crystal, space group, system, theory, remark, result, experimental value
orthorhombic molybdenum hemicarbide, -, "(001)-oriented surface, d_slab = 7.8 Å", DFT (PBE), -, electronic density of states near the Fermi level (within about 0.2 eV) 0.757 states/eV per atom, -
zinc-blende aluminium antimonide, -, -, rSCAN, -, theoretical bandgap 1.51 eV, band gap 1.65 eV (indirect)
KAgGeO3, C2/c, -, DFT (PBEsol), -, mean atomic volume 15.2 Å³/atom, -
Fe8SnGeSi6, R3, -, PET-OMat-S (machine-learned potential), -, mean atomic volume 11.9 Å³/atom, -
Al2SbAs, P-4m2, -, DFT (PBE), -, mixing energy relative to AlAs and AlSb in the F-43m structure 33.34 meV/atom, -
SiGeO4, Pnc2, "substitutional Ga on the Ge site (GaGe), 1 in every 4 substituted", DFT (PBE), -, theoretical largest E_g near the Fermi energy 2.957 eV; theoretical ε(lowest unoccupied) − ε(highest occupied) 0.000 eV, -
LiAlSi, P4/nmm, "(001)-oriented surface, d_slab = 13.2 Å", DFT (PBEsol), -, electronic density of states near the Fermi level (within about 0.2 eV) 0.167 states/eV per atom, -
CoAgAs4, R-3m, "(11-20) surface, 4.2 Å film", DFT (PBE), -, surface energy γ 0.29 J/m2, -
PbSnSSe, R3m, -, DFT (PBEsol), -, mean atomic volume 26.0 Å³/atom, -
SnGeO4, Cmmm, "(010) surface, 13.1 Å film", RPBE, -, theoretical lowest direct bandgap 1.113 eV, -
PtNi3Si4, Pmc21, "neutral Pt interstitial, 32-atom cell, from the pure elements", AM05, doubtful: it includes the strain energy of another functional's geometry, ΔE_f 0.00 eV, -
LiAgF4, P21/c, "(001)-oriented surface, d_slab = 4.0 Å", HSE06@PBE, -, conduction band minimum below the vacuum level 6.21 eV, -
wurtzite zinc(II) sulfide, -, -, r2SCAN meta-GGA, -, formation energy -1.00 eV/atom, ZnS (phase not stated): formation enthalpy -205.98 kJ/mol (298.15 K)
GeSiS2Se2, P1, "substitutional Br on the Se site (BrSe), 1 in every 12 substituted", vdW-DF-cx, -, total spin magnetic moment of the cell 1 Bohr magnetons; highest spin magnetic moment among all atomic sites 0.222 Bohr magnetons, -
Ca10ZnCdO12, C2/m, -, DFT (PBE), -, mean atomic volume 13.8 Å³/atom, -
ZnMn2S4, I41/amd, "substitutional In on the Zn site (InZn), 1 in every 4 substituted", DFT (PBEsol), -, electronic density of states near the Fermi level (within about 0.4 eV) 0.591 states/eV per atom; degree of spin polarisation around E_F -70.08 %; total spin magnetic moment of the cell 15.22 Bohr magnetons; highest spin magnetic moment among all atomic sites 1.865 Bohr magnetons, -
GeSb2Se2Te2, R-3m, "neutral Ge-on-Se antisite (GeSe), 28-atom simulation cell", r2SCAN meta-GGA, "doubtful: the cells may differ in a second way, such as a distortion that only some of them made, so their differences needn't come from the stated change", electronic density of states near the Fermi level (within about 0.4 eV) 0.375 states/eV per atom, -
CeNi2SiGe, I4mm, -, DFT (PBE), -, a 4.086 Å; c 9.679 Å; mass density 7.362 g/cm³; nearest-neighbor distance averaged over all atoms 2.491 Å; shortest interatomic distance 2.314 Å, -
2H-tungsten(IV) sulfide, -, -, HSE06@PBE, -, theoretical lowest direct bandgap 2.270 eV, smallest direct gap 1.97 eV (spectroscopic ellipsometry)
AlIn3N4, P63mc, -, MACE-MPA-0+D3(BJ) (machine-learned potential), -, mean atomic volume 14.2 Å³/atom, -
Hf3NbC4, R-3m, "(11-20)-oriented surface, d_slab = 8.1 Å", r2SCAN meta-GGA, doubtful: it includes the strain energy of another functional's geometry, surface energy γ 3.65 J/m2, -
HfSn2, P6222, "Ti substituting for Hf, 11.1% Ti", r2SCAN meta-GGA, -, a 5.490 Å; c 7.628 Å; average distance from the dopant site to its 10 nearest neighbors 3.071 Å; change in cell volume per atom -0.779 %, -
Sc3AlGa2N6, C2/m, -, RPBE, doubtful: it includes the strain energy of another functional's geometry, mixing energy relative to ScAlN2 and ScGaN2 in the P4/mmm structure -0.910 meV/atom, -
CuGaW2O8, P2, "substitutional N on the O site (NO) (site 3 of 4), 3.12% N doping", PBE0, -, theoretical ε(lowest unoccupied) − ε(highest occupied) 1.378 eV; total spin magnetic moment of the cell 1 Bohr magnetons; highest spin magnetic moment among all atomic sites 0.740 Bohr magnetons, -